According to PBEsol, Ga substituting for Fe (site 2 of 2) in Fe2CoNiB4 in Pm (25% Ga) has a unit-cell parameter a of 3.937 Å, a lattice constant b of 2.972 Å, a length of lattice vector c of 5.424 Å, an average nearest-neighbor distance at the 7-coordinate dopant site of 2.241 Å and a ΔV_atom/V_atom of 3.531 %.
At the PBE level, SnSi5C6 in P3m1 shows a unit-cell parameter a of 3.183 Å and a length of lattice vector c of 15.67 Å.
At the PBE level, Li2CuW2O8 in P-1, No. 2 shows a unit-cell parameter a of 5.092 Å, a lattice constant b of 5.475 Å and a length of lattice vector c of 5.972 Å. In experiments on Li2CuW2O8 (P-1), a = 4.962, b = 5.492, c = 5.884 Å (powder XRD, on the paper's own axes).
At the r2SCAN+D3(BJ) level, Sb substituting for Te in InGaSeTe in R3m (1 in 7) shows a unit-cell parameter a of 4.069 Å, a length of lattice vector c of 24.78 Å, an average nearest-neighbor distance at the 3-coordinate dopant site of 2.611 Å and a ΔV_atom/V_atom of -0.939 %.
At the r2SCAN+D3(BJ) level, ordered Ta0.5Nb0.5WSe4 in Pmm2, No. 25 shows a unit-cell parameter a of 3.372 Å, a lattice constant b of 12.95 Å, a length of lattice vector c of 5.858 Å, a calculated density of 8.267 g/cc, an average nearest-neighbor distance ⟨dNN⟩ of 2.556 Å and a mean nearest-neighbour (NN) distance of selenium for a coordination number of 3 of 2.562 Å.
At the PBE level, C15 HfNi2 in Fd-3m shows a unit-cell parameter a of 6.923 Å. Experimentally, HfNi2 (Fd-3m) has a = 6.906 Å (diffraction).
According to PBEsol, wurtzite SnC in P63mc, No. 186 has a unit-cell parameter a of 3.560 Å and a length of lattice vector c of 5.828 Å.
At the r2SCAN level, Ta(Zr) in ordered BaZr0.5Ti0.5O3 in Fm-3m, No. 225 (1 in 4) shows a unit-cell parameter a of 8.176 Å, an average nearest-neighbor distance at the 6-coordinate dopant site of 2.017 Å and a ΔV_atom/V_atom of -0.721 %.